Calculations on Bi incorporated on the Ge sublattice (site 2 of 4) in trigonal SnGe$_{2}$Se$_{2}$Te in P3m1, No. 156 (1-in-12 replacement) with LDA (remark: doubtful: it includes the strain energy of another functional's geometry) yield a substitution energy of 0.42 eV. With GGA-PBEsol, we obtain for the (10-10) surface of Ta2RuN3 in P-62m (4.4 Å film) a work function of 4.64 eV. With GGA-PBEsol, we obtain for Mn incorporated on the Ir sublattice in hexagonal IrCo$_{6}$ intermetallic in P-6m2, No. 187 (dopant: Mn, 16.7%) (remark: doubtful) a density of states within about 0.4 eV of the Fermi level of 1.087 states/eV per atom, a spin polarisation near the Fermi level of -27.04 % and a largest spin moment on one atom of 1.671 μB. Calculations on a neutral Br-on-Li antisite in Li2PdBr6 in P-31m (27-atom cell) with HSE06+D3(BJ) yield a calculated widest gap near the Fermi level of 0.846 eV and a calculated gap between filled and empty levels of 0.000 eV. Calculations on the (100) face of orthorhombic Nb$_{2}$WTiO$_{8}$ (niobium tungsten titanium oxide) in Cmmm, No. 65 (film thickness 3.4 Å) with GGA-PBEsol (remark: doubtful) yield a density of states within about 0.2 eV of the Fermi level of 0.639 states/eV per atom. Experiment gives Ba2In2O5 (Ima2) an optical gap of 2.94 eV (at an unstated temperature, by diffuse reflectance spectroscopy, on a polycrystal). With HISS, we obtain for K incorporated on the Ba sublattice in monoclinic barium indate in C2/m, No. 12 (dopant: K, 25%) a calculated widest gap near the Fermi level of 3.211 eV, a calculated gap between filled and empty levels of 3.211 eV, a net spin moment of the cell of 1 μB and a largest spin moment on one atom of 0.617 μB. Calculations on the (100) face of tetragonal Cs$_{2}$AuMnBr$_{6}$ (cesium gold manganese bromide) in I4/mmm, No. 139 (film thickness 3.9 Å) with GGA-PBEsol yield a magnetic moment of 0.40 μB/atom. Calculations on the (010) surface of LiLa2ReO6 in P21/c (11.3 Å film) with SevenNet-l3i5 (machine-learned potential) yield a surface energy of 0.90 J/m2. Calculations on Sr incorporated on the Rb sublattice (7-fold site) in monoclinic Rb$_{2}$LiAsO$_{4}$ in P2$_{1}$, No. 4 (1-in-8 replacement) with HSE (remark: doubtful: two programs disagree under PBEsol) yield a substitution energy of 0.13 eV. Calculations on Al incorporated on the Sn sublattice in triclinic Sn$_{2}$GeTe$_{4}$ in P-1, No. 2 (1-in-10 replacement) with MACE-MPA-0 (machine-learned potential) yield a substitution energy of -0.30 eV. Calculations on the (100) surface of Sr2MgBi2 in Cmc21 (9.7 Å film) with HSE yield an electron affinity of 3.20 eV. With rev-vdW-DF2, we obtain for monoclinic La$_{8}$P$_{4}$SeS$_{2}$ in C2/m, No. 12 (remark: doubtful: it includes the strain energy of another functional's geometry) a formation energy of -1.78 eV/atom. Calculations on neutral antisite Pt on the As sublattice in cubic PtSbAs in P2$_{1}$3, No. 198 (vs. pure elements, 48 atoms/cell) with HSE (remark: doubtful: it includes the strain energy of another functional's geometry) yield a formation energy of 1.95 eV. With PET-OMat-S (machine-learned potential), we obtain for a neutral N-site vacancy (site 2 of 3) in tetragonal ScGa$_{3}$Al$_{2}$N$_{6}$ (scandium gallium aluminum nitride) in P-4m2, No. 115 (vs. pure elements, 48 atoms/cell) a formation energy of 3.38 eV. Calculations on hexagonal ZnHg$_{3}$S$_{4}$ (zinc mercury sulfide) in P6$_{3}$mc, No. 186 with MACE-MPA-0 (machine-learned potential) yield a shear modulus (Hill average) of 17.25 GPa, a Young's modulus (Hill average) of 46.55 GPa, an elastic constant C11 of 74.34 GPa, an elastic constant C12 of 43.41 GPa, an elastic constant C13 of 33.81 GPa and an elastic constant C33 of 93.31 GPa. Experimentally, Cu2ZnSiS4 (Pmn21) has a band gap of 2.97 eV (wurtz-stannite, 300 K, indirect). Calculations on orthorhombic copper zinc silicon sulfide with HISS yield a calculated widest gap near the Fermi level of 3.316 eV and a calculated gap between filled and empty levels of 3.316 eV. With SOGGA, we obtain for the (100) surface of YTiIr2Al in I-4m2 (8.0 Å film) a surface energy of 1.90 J/m2. With MGGAC, we obtain for a (110) thin film of LaYInGa intermetallic (approximately 8 Å thick, with Pb on the outermost In sites) a work function of 3.79 eV. Calculations on a 2D slab of trigonal ScAgP$_{2}$Se$_{6}$ in P-31c, No. 163 (3-layer stack) with LDA (remark: doubtful: the cell may not be fully relaxed) yield an electron affinity of 4.17 eV. With r²SCAN, we obtain for P substituting for O in cubic Y2O3 in Ia-3 (1 in 24) a net spin moment of the cell of 1 μB and a largest spin moment on one atom of 0.382 μB. With r²SCAN, we obtain for the (100) face of tetragonal FeCo$_{5}$Ni$_{2}$ intermetallic in I4/mmm, No. 139 (film thickness 3.5 Å) (remark: doubtful) a spin polarisation near the Fermi level of -56.56 %. With HSE, we obtain for orthorhombic Ti$_{2}$CoNiGe$_{2}$ (titanium cobalt nickel germanide) in Pmc2$_{1}$, No. 26 a density of states within about 0.4 eV of the Fermi level of 0.440 states/eV per atom. Calculations on orthorhombic Pd$_{8}$InSn$_{2}$ intermetallic in Immm, No. 71 with GGA-PBEsol yield an elastic Debye temperature of 275.8 K. With PET-OMat-S (machine-learned potential), we obtain for the (110) face of cubic LaYNiCu intermetallic in F-43m, No. 216 (film thickness 9.8 Å) a surface energy of 0.63 J/m2. Calculations on the (110) face of cubic Nb$_{2}$VW intermetallic in Fm-3m, No. 225 (film thickness 4.5 Å) with HSE yield a calculated band gap of 0.00 eV. With r²SCAN, we obtain for neutral antisite Cu on the La sublattice in tetragonal La$_{2}$PdCu$_{3}$Ge$_{4}$ (lanthanum palladium copper germanide) in P-4m2, No. 115 (supercell size: 30 atoms) a density of states within about 0.4 eV of the Fermi level of 0.426 states/eV per atom. Calculations on a neutral Cd vacancy (site 2 of 5) in Cd7HgS7Se in Cm (32-atom cell, from the pure elements) with GGA-PBEsol (remark: doubtful) yield a formation energy of 3.85 eV. With r²SCAN, we obtain for the (100) face of monoclinic W$_{5}$Mo$_{4}$ intermetallic in C2/m, No. 12 (film thickness 9.4 Å) a work function of 4.02 eV. Calculations on rhombohedral Lu$_{3}$ScO$_{6}$ (lutetium scandium oxide) in R-3, No. 148 with HSE yield a calculated widest gap near the Fermi level of 5.910 eV and a calculated gap between filled and empty levels of 5.910 eV. Calculations on AuCu4 in Immm with EAM (force field) yield a lowest optical phonon at the zone centre (negative if imaginary) of 75.10 cm⁻¹. Calculations on HfZrPtS6 in P3m1 with HISS yield a calculated widest gap near the Fermi level of 1.577 eV and a calculated gap between filled and empty levels of 1.577 eV. With HSE06+D3(BJ), we obtain for a sheet of PtSnV2Se8 in C2/m (2 layers) (remark: doubtful: the cells may differ in a second way, such as a distortion that only some of them made, so their differences needn't come from the stated change) a work function of 5.94 eV.